Pb1 Te1 Zr1 (space group P4/nmm) by rev-vdW-DF2 → V/N 25.7 Å3/atom
SrGaGeH (space group P3m1) by DFT-PBE → V/N 19.6 Å3/atom
MnS (space group P63mc) by hybrid DFT (HSE06) → V/N 22.2 Å3/atom; vs measured: MnS (F-43m): volume = 21.95 Å³/atom (diffraction)
Li1 Nb1 Pd6 (space group P6$_{3}$/mmc) by DFT (r2SCAN) → V/N 14.9 Å3/atom
barium aluminum sulfide (BaAl$_{2}$S$_{4}$) (space group Cccm) by DFT (r2SCAN) → V/N 25.8 Å3/atom
Be1 Cs1 I3 (space group R3m) by DFT (r2SCAN) → V/N 44.8 Å3/atom
Li2MnF5 (space group C2/m) by r2SCAN+U → V/N 11.0 Å3/atom; vs measured: Li2MnF5 (C2/c): volume = 10.62 Å³/atom (diffraction)
ordered RbBr$_{0.5}$Cl$_{2.5}$ (space group R$\bar{3}$m) by r2SCAN+rVV10 → V/N 28.5 Å3/atom
F2 Lu1 Na3 O2 (space group R$\bar{3}$m) by DFT (r2SCAN) → V/N 12.7 Å3/atom
rubidium auride (RbAu) (space group P$\bar{4}$m2) by DFT (r2SCAN) → V/N 36.5 Å3/atom; vs measured: RbAu (Pm-3m): volume = 34.64 Å³/atom (diffraction)
Mg2Hg2In (space group I4mm), no spin by DFT (r2SCAN) → V/N 22.0 Å3/atom
Cs1 Mo1 O4 Tl1 (space group I$\bar{4}$) by DFT (r2SCAN) → V/N 25.2 Å3/atom
CaOsBeH6 (space group P3m1) by DFT-PBE → V/N 11.0 Å3/atom
Ir4SnSi2 (space group I4/mcm) by DFT (r2SCAN) → V/N 15.9 Å3/atom
Br6 Cs2 In1 Sc1 (space group Fm$\bar{3}$m) by r2SCAN+rVV10 → V/N 37.2 Å3/atom
Cd1 Cs1 Lu1 Te3 (space group Cmcm) by r2SCAN+rVV10 → V/N 36.1 Å3/atom; vs measured: volume = 36.40 Å³/atom (293 K, diffraction)